First-principles data

At the DFT (PBE) level, the (001) surface plane of Br1 Nb1 Se1 in F-43m (10.3 Å slab) shows a VBM depth below vacuum of 4.68 eV.

According to DFT (PBE), ordered Sn0.125Si0.375Ge0.5 in Amm2 (with -2% equibiaxial strain applied parallel to (001)) has an a-axis lattice constant of 3.979 Å, a b-axis length of 7.976 Å and a c lattice constant of 11.70 Å.

According to MACE-MPA-0+D3(BJ) (machine-learned potential), a neutral Si-site vacancy (VSi) (site 3 of 5) in ordered Si2.5Ge0.5N4 in Pm (supercell size: 28 atoms, reference: pure elements) has a defect formation enthalpy ΔHf of 11.86 eV.

According to DFT (PBE), a (100)-oriented film of Al1 Ge2 Sn1 Y2 (around 10 Å in thickness, indices relative to the ordered structure's axes, outermost Y exchanged for Lu) has an avg. NN distance rNN of 2.786 Å, a thickness between the outermost atoms of 9.067 Å and a dNN between a substituted site and the rest of the film of 2.893 Å.

According to PBE+D3, a neutral Sn-site vacancy (VSn) (site 1 of 2) in Al1 Li1 O6 Sn2 in R3 (supercell size: 40 atoms, reference: pure elements) (remark: doubtful: it includes the strain energy of another functional's geometry) has a defect formation enthalpy ΔHf of 8.79 eV.

According to rSCAN, a neutral Cd-site vacancy (VCd) in Cd1 H2 O2 in P-3m1 (biaxially strained by -1.6% in the (0001) plane (ordered-cell indices), supercell of 45 atoms, chemical potentials of the pure elements) (remark: doubtful: it includes the strain energy of another functional's geometry) has a defect formation enthalpy ΔHf of 5.53 eV.

At the MACE-MPA-0+D3(BJ) (machine-learned potential) level, a Br dopant on a Se site (BrSe) in ordered WS1.5Se0.5 in P-3m1 (substituted fraction x = 1/6) shows a substitution energy E_sub of 0.58 eV.

At the DFT (PBE) level, Al2 N1 P1 in P-4m2 (remark: doubtful: it includes the strain energy of another functional's geometry) shows a mixing energy relative to AlN and AlP in the F-43m structure of 282.5 meV/atom.

At the EAM (force field) level, Ni1 Pd2 Pt2 in Cm shows a volume of 14.0 Å³ per atom.

According to DFT (PBEsol), a neutral Mg-site vacancy (VMg) in ordered Mg0.5Zn0.5O in P3m1 (periodic cell with 36 atoms) has a computed largest spacing between adjacent energy levels near the Fermi level of 1.843 eV and a computed HOMO-LUMO energy gap ΔEHL of 0.000 eV. In the lab, Mg0.5Zn0.5O (alloy, P63mc) shows a band gap of 4.5 eV (film).

At the MACE-MPA-0 (machine-learned potential) level, the (111) surface plane of L12 Fe3Pt in Pm-3m (8.5 Å slab) shows a γ_surf of 1.79 J/m2.

According to DFT (PBE), ordered CrTa0.5Nb0.5Se4 in Pm has a density of states within about 0.4 eV of the Fermi energy of 0.355 states/eV per atom, a DOS spin polarization near EF of 10.51 % and a largest local spin magnetic moment μ_spin of 3.034 Bohr magnetons.